Cu₄FeSi₂S₇ (C2) by WC (remark: not the ground state; doubtful: it includes the strain energy of another functional's geometry) → energy of formation -0.5 eV/atom
Pd₄Ag₅ (C2/m), biaxial ε∥ = -0.75%, (001) plane by EAM (force field) → energy relative to the unstrained cell 0.834 meV/atom, mean in-plane stress, positive in tension -1.146 GPa
TiMo3N4 (P2/m) by PET-MAD-S 1.6 (machine-learned potential) → lowest optical phonon at the zone centre (negative if imaginary) -212.4 cm⁻¹
MgZnO₂ (C2/m), P = 8 GPa by DFT-PBEsol → theoretical band gap 2.3 eV; vs observed: MgZnO2 (alloy, P63mc): band gap 4.5 eV (film)
Sc₆MoO₁₂ (R3̄) by DD-r²SCANH → theoretical smallest direct gap 4.275 eV
CoFe₄Ni₃ (C2) by DFT-PBEsol → density of states within about 0.2 eV of the Fermi level 0.976 states/eV per atom, spin polarisation near the Fermi level -50.78 %, largest spin moment on one atom 2.532 μB
SrNiSb₂O₆ (R3) by PBEsol+SOC → largest spin moment on one atom 1.521 μB, largest orbital moment on one atom, in size 0.145 μB
CoNi4 (I4/mmm) by DFT (LDA) → theoretical band gap 0.0 eV
Ca3Mg3In2Ga (P-62m) by DFT (r2SCAN) (remark: doubtful) → density of states within about 0.2 eV of the Fermi level 0.488 states/eV per atom
La2GeCl2 (R-3m) by LDA (VWN) → mean electron mass 0.34 m_e
Y2TiIrSi2 (P-4m2), on the lattice of Y2TiCoSi2 by WC → density of states within about 0.2 eV of the Fermi level 1.109 states/eV per atom
BiSeBr (P2₁/m) by SevenNet-0+D3(BJ) (machine-learned potential) (remark: doubtful: it relaxed to a cell whose proportions differ from the given one's by over 8%) → volume 31 Å³/atom
SrPdH₆ (R3̄m) by DFT-PBEsol → lowest optical phonon at the zone centre (negative if imaginary) 93.30 cm⁻¹, mean electronic relative permittivity 5.958, onset of strong absorption (10 per μm) 2.336 eV, reflectance at 589 nm 27.43 %, refractive index at 589 nm 3.200, extinction coefficient at 589 nm 0.017
NaYO2 (P63/mmc), at 10 GPa by DFT (r2SCAN) → theoretical smallest direct gap 4.997 eV
Ca₂Ir₄ZnSi₃ (P4̄m2) by PET-OMAD-S (machine-learned potential) → shear modulus (Hill average) 52.65 GPa, Young's modulus (Hill average) 141.9 GPa, elastic constant C11 222.3 GPa, elastic constant C12 110.8 GPa, elastic constant C13 126.8 GPa, elastic constant C33 227.2 GPa
Ti₂V₃Cu (R3̄m) by hybrid DFT (HSE06) → lowest optical phonon at the zone centre (negative if imaginary) 115.2 cm⁻¹